Calculated properties

Calculations on orthorhombic CdSr2O3 (Immm, No. 71) with SCAN+rVV10 yield a V/N of 15.6 Å^3/atom.
With N12, we obtain for chalcopyrite InAuTe2 a V/N of 33.0 Å^3/atom.
Calculations on rhombohedral ordered Si0.5Sn0.5 (R-3m, No. 166) (uniaxially strained by +1% along [0001]) with MACE-MPA-0 (machine-learned potential) yield a V/N of 27.1 Å^3/atom.
Calculations on tetragonal Ga2ScLa (P4/mmm, No. 123) with PBEsol yield a V/N of 21.6 Å^3/atom.
With HSE06+D3(BJ), we obtain for Na2ThBr3Cl3 (P31m) a V/N of 29.4 Å^3/atom.
Calculations on trigonal PdV2BaO8 (P-3, No. 147) (+2% (11-20) biaxial strain) with vdW-DF2 yield a V/N of 15.7 Å^3/atom.
Calculations on trigonal BiMgCsBr6 (P312, No. 149) with r²SCAN yield a V/N of 40.7 Å^3/atom.
With SevenNet-0 (machine-learned potential), we obtain for tetragonal ScBaGeF (P4/nmm, No. 129) a V/N of 25.2 Å^3/atom.
Calculations on tetragonal Al3W8B (P422, No. 89) with PBEsol yield a V/N of 14.4 Å^3/atom.
With r2SCAN+D3(BJ)-ATM, we obtain for tetragonal ordered Hf0.5Zr1.5Au (P4mm, No. 99) a V/N of 20.7 Å^3/atom.
Calculations on orthorhombic ordered ScP0.25As0.75 (Cmmm, No. 65) (uniaxially strained by -1.5% along [010]) with r²SCAN yield a V/N of 19.9 Å^3/atom.
Calculations on MgZn6In (P-6m2) with r²SCAN yield a V/N of 16.5 Å^3/atom.
With r2SCAN+D4, we obtain for tetragonal ordered In0.75Al0.25P (I-42m, No. 121) a V/N of 24.1 Å^3/atom.
As measured, unstrained Pd (Fm-3m) has a volume of 14.75 Å³/atom (diffraction). With PET-OMat-S (machine-learned potential), we obtain for face-centered cubic Pd (-1.6% (110) biaxial strain) a V/N of 15.1 Å^3/atom.
With MACE-MPA-0 (machine-learned potential), we obtain for cubic Pt4AlTa (F-43m, No. 216) a V/N of 16.5 Å^3/atom.
When WIn6O12 (R-3) is measured, the volume is 12.19 Å³/atom (diffraction). Calculations on rhombohedral WIn6O12 (R-3, No. 148) with r2SCAN+D3(BJ)-ATM yield a V/N of 12.2 Å^3/atom.
Calculations on monoclinic AuRhTi (C2/c, No. 15) with PBEsol yield a V/N of 15.2 Å^3/atom.
Calculations on orthorhombic Hg2Cd3S4Te (Imm2, No. 44) (+3% (100) biaxial strain) with PBEsol (remark: doubtful: it relaxed to a cell whose proportions differ from the given one's by over 8%) yield a V/N of 27.5 Å^3/atom.
With r²SCAN, we obtain for rhombohedral InZn3ScO6 (R3m, No. 160) (at a pressure of 4 GPa) a V/N of 12.1 Å^3/atom.
With mBEEF, we obtain for cubic PtRu (Pm-3m, No. 221) a V/N of 14.3 Å^3/atom.
Calculations on trigonal ordered Sn0.5Ge0.5 (P-3m1, No. 164) (at a pressure of 2 GPa) with r²SCAN yield a V/N of 28.0 Å^3/atom.
With SevenNet-0 (machine-learned potential), we obtain for Zn3Sc2Os (P4/mmm) a V/N of 16.8 Å^3/atom.
Calculations on LiNbF6 (Fm-3m) with LDA yield a V/N of 14.1 Å^3/atom.
With HSE12s, we obtain for WSi3C4 (Amm2) (-3% biaxial strain in the (001) plane) a V/N of 10.6 Å^3/atom.
Calculations on tetragonal AlYSbAsO8 (I-4m2, No. 119) with MACE-MPA-0 (machine-learned potential) yield a V/N of 12.7 Å^3/atom.
With r²SCAN, we obtain for TiSi2C3 (P3m1) a V/N of 11.2 Å^3/atom.
With HSE06, we obtain for orthorhombic CaSbNO2 (Ima2, No. 46) a V/N of 12.3 Å^3/atom.
With PET-OMAD-S (machine-learned potential), we obtain for orthorhombic ordered In0.8Ga0.2Sb (Imm2, No. 44) (-2.4% (001) biaxial strain) a V/N of 32.6 Å^3/atom.
As measured, unstrained ZnO (P63mc) has a volume of 11.90 Å³/atom (293 K, diffraction). With Tersoff (force field), we obtain for rhombohedral ZnO (R3m, No. 160) (uniaxially strained by +1.5% along [0001]) a V/N of 11.9 Å^3/atom.
With HSE06, we obtain for hexagonal AlAuNb (P6_3/mmc, No. 194) a V/N of 16.6 Å^3/atom.
Calculations on tetragonal PbCdAgNaO4 (I-4, No. 82) with LDA yield a V/N of 16.2 Å^3/atom.
In experiments on BAs (F-43m), the volume is 13.63 Å³/atom (diffraction). Calculations on wurtzite BAs (P63mc) with LDA yield a V/N of 13.4 Å^3/atom.